Computed values

[r²SCAN] thenardite (anhydrous sodium sulfate) (space group No. 70), -1.5% isotropic strain within the (001) plane (remark: doubtful): reciprocal of the direction-averaged inverse hole effective mass = 3.668 m0
[PBEsol] Hf3S5Se, 2D form: CBM depth below vacuum = 5.15 eV
[PBE] 2H-zinc(II) sulfide, -3% uniaxial strain parallel to [1-100]: reciprocal of the direction-averaged inverse hole effective mass = 0.455 m0, strain energy = 5.206 meV/atom, uniaxial stress σ (positive in tension) = -2.642 GPa [lab value: unstrained ZnS (P63mc): hole mass = 1.4 m_e (along c, top)]
[PBE] MoW2O9 (space group No. 65), +1.6% isotropic strain within the (100) plane: mean biaxial stress (tension positive) = 6.866 GPa
[MACE-MPA-0 (machine-learned potential)] CuRbO (space group No. 139), relaxed from I-4m2: relative energy vs. the I4/mmm polymorph = 0.00 meV/atom
[PBEsol] Ga6TeSe3S2, 2D form: mean 2D Young's modulus = 72.00 N/m
[PBEsol] wurtzite ZnSe (space group P63mc), +2% biaxial strain in the (0001) plane: strain perpendicular to the (0001) plane = -1.212 %
[r²SCAN] CdBaAsF (space group No. 129), in the BaCdSbF lattice: electron effective mass = 0.25 m0
[PBEsol] Bi2O2Te (space group I4/mmm): formation energy per atom = -0.98 eV atom⁻¹
[r²SCAN] Ta2AuLiO6 (space group No. 146): electron effective mass = 1.07 m0
[PBE+U] CoCuLiO2 (space group No. 62): mean atomic volume = 10.5 A^3/atom
[r²SCAN] B19 MoIr (space group Pmma), +1% uniaxial strain along [010]: density of states N(E) averaged over approximately EF ± 0.2 eV = 0.663 states/eV per atom, Fermi-surface average of vF = 5.840 10⁵ m/s, strain energy = 2.562 meV/atom, uniaxial stress σ (positive in tension) = 5.403 GPa